First-principles data

* orthorhombic zirconium orthogermanate (ZrGeO4) (Pmn2_1, orthorhombic): MACE-MPA-0+D3(BJ) (machine-learned potential) incompressibility 200 GPa [experiment: ZrGeO4 (I41/a): bulk modulus 238 GPa (high-pressure angle-dispersive powder X-ray diffraction)]
* WMoTe4, sheet: DFT-PBE reciprocal of the direction-averaged inverse hole effective mass 0.518 m_e
* Ir2Ni (P-3m1): DFT (LDA) calculated band-gap energy 0.0 eV
* monoclinic K2PbSnO3 (C2, monoclinic), -1% isotropic strain within the (001) plane: HSE06@PBE (remark: doubtful: the step to a band edge, which was taken from another method's bands, may not hold here) calculated band-gap energy 1.9 eV
* Mg2ZnO3 (P-3m1): PBEsol+D3 reciprocal of the direction-averaged inverse hole effective mass 1.068 m_e
* orthorhombic ordered NiGe0.5Si0.5 (Pmc2_1, orthorhombic): DFT (LDA) distance from silicon to the furthest atom in its first coordination sphere 2.736 Å
* Y2CaSe4 (Fd-3m): DFT-PBEsol ΔH_f -1.9 eV atom⁻¹
* orthorhombic TiTaMo2 (Imm2, orthorhombic), +3% isotropic strain within the (100) plane: DFT-PBEsol distance from molybdenum to the furthest atom in its first coordination sphere 2.807 Å, out-of-plane strain ε_⊥ for the (100) orientation -2.233 %